DFT results

DFT (r2SCAN) run on orthorhombic NbTi2B4 in Imm2, No. 44 finished: net moment = 0.00 μB/atom
DFT (r2SCAN) run on orthorhombic Mn5SiC in Cmcm, No. 63 finished: volume = 11.2 Å³/atom; vs measured: Mn5SiC (Cmc21): volume = 11.16 Å³/atom (diffraction)
DFT (r2SCAN) run on tetragonal AlMg in I4_1/amd, No. 141 finished: bulk modulus = 60 GPa
DFT (r2SCAN) run on cubic Gd in Fm-3m, No. 225 finished: energy of formation = 0.24 eV/atom
DFT (r2SCAN) run on Ga3Se in R-3m finished: energy of formation = -0.12 eV/atom
r2SCAN+U+rVV10 run on orthorhombic CuGeO3 finished: largest atomic moment = 0.73 μB, magnetisation = 0.00 T, lead of parallel spins over the best other order = -14 meV per magnetic atom
hybrid DFT (HSE06) run on rhombohedral InGd3O6 in R-3, No. 148 finished: calculated least direct gap = 5.20 eV, density = 7.53 g/cm³, energy above competing phases = 8 meV/atom
PBEsol+DMFT at 600 K with a fixed double counting run on hexagonal V2Li3Sb4 in P6_3/mmc, No. 194 finished: magnetic ions' share of the states at the poorer edge of the gap by DMFT, taken as 0 if there is no gap or a wide band sets it = 0.00 %
AFQMC on cohesion (with the RPA's size correction) run on trigonal CdMg2O3 in P-3m1, No. 164 finished: cohesive energy by AFQMC = 4.45 eV per atom, share of the cohesive energy that comes from correlation = 36.4 %
DFT (r2SCAN) run on AgInI4 in I-4 finished: electronic permittivity by r2SCAN = 4.39
PBEsol+DMFT at 600 K with J = 0.44 eV and a fixed double counting run on L12-ordered Pt3Co, j: 0.44, double counting: fixed, bands: pbesol, kelvin: 600 finished: magnetic ions' share of the states at the poorer edge of the gap by DMFT, taken as 0 if there is no gap or a wide band sets it = 0.00 %
hybrid DFT (HSE06) run on orthorhombic ZnBa2As2 in Ibam, No. 72 finished: calculated least direct gap = 1.33 eV, calculated band gap with spin-orbit coupling = 1.11 eV
hybrid DFT (HSE06) run on triclinic LiMnC2O6 in P-1, No. 2 finished: calculated least direct gap = 3.12 eV
r2SCAN+DMFT at 600 K with a fixed double counting, paramagnetic run on Ti2BC in Cmcm finished: paramagnet's gap by DMFT = 0.0 eV, mass enhancement by DMFT = 1.11, electronic heat capacity coefficient γ by DMFT, per formula unit = 3.5 mJ/(mol K²), largest instantaneous local moment along one axis by DMFT = 1.54 μB, paramagnet's largest lasting local moment along one axis by DMFT = 0.07 μB
hybrid DFT (HSE06) run on cubic V2SiO4 in Fd-3m, No. 227 finished: net moment = 0.00 μB/atom
DFT (r2SCAN) run on orthorhombic ZnBa3O4 in Pnma, No. 62 finished: energy of formation = -2.45 eV/atom